Simulation summary

Ca2TiSnO6 (P4mm) was studied in MACE-MPA-0+D3(BJ) (machine-learned potential), where its energy of formation equals -2.84 eV per atom.
Within r2SCAN meta-GGA, monoclinic WLi$_2$O$_3$ (No. 15) (remark: doubtful: it includes the strain energy of another functional's geometry) is found to have an energy of formation of -2.13 eV per atom.
Within PBE+D3, rhombohedral Hg$_2$PCl (No. 160) (remark: doubtful: it includes the strain energy of another functional's geometry) is found to have an energy of formation of -0.12 eV per atom.
Within PET-OMat-S (machine-learned potential), rhombohedral InB$_5$N$_6$ (No. 155) (remark: doubtful: it includes the strain energy of another functional's geometry) is found to have an energy of formation of -0.73 eV per atom.
Within DFT (PBEsol), K4BeP2 (R-3m) is found to have an energy of formation of -0.36 eV per atom.
rhombohedral In$_2$Sc$_3$Y$_2$N$_7$ (No. 160) was studied in PET-OMat-S+D3(BJ) (machine-learned potential), where its energy of formation equals -1.39 eV per atom.
monoclinic IrTa$_3$O$_8$ (No. 10) was studied in DFT (PBE), where its energy of formation equals -2.20 eV per atom.
tetragonal ZrHf$_3$Se$_8$ (No. 115) was studied in DFT (PBE), where its energy of formation equals -1.03 eV per atom.
Within DFT (PBEsol), rhombohedral CaBaF$_2$Br$_2$ (No. 160) is found to have an energy of formation of -3.01 eV per atom.
Within DFT (PBE), hexagonal ReMoS$_2$Se$_2$ (No. 187) (remark: doubtful: it includes the strain energy of another functional's geometry) is found to have an energy of formation of -0.45 eV per atom.
Within vdW-DF-C09, cubic Ca$_3$AsSb (No. 221) is found to have an energy of formation of -0.99 eV per atom.
tetragonal Ta$_2$ScK$_2$O$_8$ (No. 123) was studied in MACE-MPA-0 (machine-learned potential), where its energy of formation equals -2.50 eV per atom.
trigonal Al$_3$CuIrMo$_3$ (No. 156) was studied in DFT (PBEsol), where its energy of formation equals -0.09 eV per atom.
Within DFT-LDA, rhombohedral AlGa$_2$ScO$_6$ (No. 148) (R-3-ordered, unlike-pair fraction 100%) (remark: doubtful: it includes the strain energy of another functional's geometry) is found to have an energy of formation of -2.86 eV per atom.
tetragonal MnSr$_2$O$_3$F (No. 129) was studied in PBE+U, where its energy of formation equals -3.00 eV per atom.
When LiTaO3 (rhombohedral, R3c) is measured, the formation enthalpy is -1416 kJ/mol (powder, 298 K, oxide melt solution calorimetry with thermochemical cycle). Within DFT (PBE), LiTaO3 (P4/mbm) (remark: doubtful: it includes the strain energy of another functional's geometry) is found to have an energy of formation of -2.59 eV per atom.
Within revPBE, orthorhombic In$_3$BiSe$_2$Te$_4$ (No. 44) is found to have an energy of formation of -0.19 eV per atom.
tetragonal VBiSi$_2$S$_2$ (No. 99) was studied in SevenNet-l3i5 (machine-learned potential), where its energy of formation equals -0.12 eV per atom.
Within DFT (PBEsol), monoclinic Ga$_6$RbCs (No. 8) is found to have an energy of formation of -0.18 eV per atom.
Within DFT (PBE), hexagonal Co$_3$Ge$_2$ (No. 187) (remark: doubtful: it includes the strain energy of another functional's geometry) is found to have an energy of formation of 0.01 eV per atom.
rhombohedral Sn$_2$PbAu$_2$Zn (No. 160) was studied in DFT-LDA, where its energy of formation equals -0.04 eV per atom.
An ultrathin sheet of SnTiSe$_4$ was studied in DFT-LDA (remark: doubtful: it includes the strain energy of another functional's geometry), where its energy of formation equals -0.61 eV per atom.
Within DFT-LDA, trigonal Sc$_2$Ge$_2$S$_5$ (No. 164) is found to have an energy of formation of -1.30 eV per atom.
Within r2SCAN meta-GGA, monoclinic Al$_4$Co$_3$ (No. 12) (remark: doubtful: it includes the strain energy of another functional's geometry) is found to have an energy of formation of -0.35 eV per atom.
Within DFT (PBE), an ultrathin sheet of ReWTe$_4$ (remark: doubtful: it includes the strain energy of another functional's geometry) is found to have an energy of formation of 0.03 eV per atom.
trigonal Cd$_2$HgS$_2$Se (No. 156) was studied in MACE-MPA-0 (machine-learned potential), where its energy of formation equals -0.48 eV per atom.
Sn3PtSe8 (P-3m1) was studied in SCAN (remark: doubtful: it includes the strain energy of another functional's geometry), where its energy of formation equals -0.35 eV per atom.
cubic AlZnPdLu (No. 216) was studied in PW91, where its energy of formation equals -0.65 eV per atom.
Within PET-OMat-S (machine-learned potential), In5Al2GaS8 (C2) is found to have an energy of formation of -0.63 eV per atom.
Within DFT (PBE), AuCu2 (P-3m1) is found to have an energy of formation of 0.04 eV per atom.
CdMg2Bi2 (P-3m1) was studied in DFT-LDA, where its energy of formation equals -0.06 eV per atom.
hexagonal AlTa$_6$GeC$_4$ (No. 187) was studied in DFT (PBEsol), where its energy of formation equals -0.60 eV per atom.